Task: estimate the DFT-r2SCAN result for the (110) surface of NbW4 (space group I4/mmm) (9.0 Å film).
Answer: workfunction 4.73 eV

Task: estimate the revPBE result for the (11-20) facet of MoP (molybdenum phosphide) (space group P-6m2) (4.8 Å film).
Answer: workfunction 4.73 eV

Task: estimate the DFT-PBE result for a (0001) thin film of IrMn3 (about 8 Å thick, with Al for the outermost Mn).
Answer: workfunction 4.64 eV

Q: What does DFT-PBEsol give for the B2 CoHf(110) surface (space group Pm-3m) (13.2 Å film) (remark: not the ground state)?
A: The workfunction is 4.07 eV.

In experiments on Fe (Im-3m), the work function is 4.4 eV ((001) face, approximate value).
Task: estimate the DFT-PBE result for the (001) facet of Fe (iron) (space group Fm-3m) (13.6 Å film) (remark: doubtful).
Answer: workfunction 4.36 eV

Task: estimate the DFT-PBEsol result for a (111) thin film of Au (gold) (about 12 Å thick) (remark: doubtful).
Answer: workfunction 5.24 eV

Task: estimate the DFT-PBEsol result for the ordered Ga0.8Al0.2Sb(100) surface (space group Imm2) (6.5 Å film) (remark: doubtful).
Answer: workfunction 4.65 eV

Q: What does DFT-PBE give for the C2SiTa(11-20) surface (space group P3m1) (4.8 Å film)?
A: The workfunction is 4.23 eV.

Q: What does DFT (LDA) give for the Co2NiSi6(11-20) surface (space group P-3m1) (5.6 Å film)?
A: The workfunction is 5.08 eV.

Task: estimate the DFT-PBEsol result for the N3Ta2Ti(001) surface (space group I4/mmm) (13.0 Å film).
Answer: workfunction 3.04 eV

Q: What does DFT (LDA) give for the (10-10) facet of InTe (indium monotelluride) (space group P63/mmc) (7.5 Å film)?
A: The workfunction is 4.81 eV.

Task: estimate the DFT-PBEsol result for a 2D slab of NbSTe (space group R3m) (3 layers) (remark: doubtful).
Answer: workfunction 4.95 eV

Task: estimate the DFT-PBEsol result for the CoNi(11-20) surface (space group R-3m) (4.9 Å film).
Answer: workfunction 4.56 eV

Q: What does DFT-r2SCAN give for the GeLaSi(100) surface (space group I-4m2) (6.4 Å film)?
A: The workfunction is 3.51 eV.

As measured, the (001) surface of TiC (Fm-3m) has a work function of 3.8 eV ((001) face, experiment quoted from Oshima et al.).
Q: What does DFT-PBEsol give for the rocksalt titanium monocarbide(001) surface (6.4 Å film)?
A: The workfunction is 4.54 eV.

Task: estimate the revPBE result for the HfPtSi(001) surface (space group Pnma) (11.3 Å film).
Answer: workfunction 3.99 eV

Task: estimate the DFT-PBE result for the ordered Hf0.5Zr0.5C(10-10) surface (space group R-3m) (4.7 Å film).
Answer: workfunction 3.94 eV

Task: estimate the DFT-r2SCAN result for the (110) surface of RuNiAl2 (space group P4/mmm) (6.3 Å film).
Answer: workfunction 4.84 eV

Task: estimate the DFT-PBEsol result for the L10 GaMn(101) surface (space group P4/mmm) (8.7 Å film).
Answer: workfunction 4.49 eV

Task: estimate the DFT-PBE result for the (100) surface of TiSi (space group Cmmm) (14.5 Å film).
Answer: workfunction 3.82 eV

Task: estimate the DFT-PBE result for the CHf2Si(100) surface (space group Pmn21) (4.8 Å film).
Answer: workfunction 3.58 eV

Task: estimate the DFT-PBE result for the NaNiSe2(001) surface (space group C2/c) (4.9 Å film).
Answer: workfunction 4.88 eV

Q: What does DFT-PBEsol give for the Ge2Si2TiV(110) surface (space group F222) (8.2 Å film)?
A: The workfunction is 4.18 eV.

Task: estimate the DFT-PBE result for the PtSiTi(001) surface (space group Pnma) (7.4 Å film).
Answer: workfunction 4.23 eV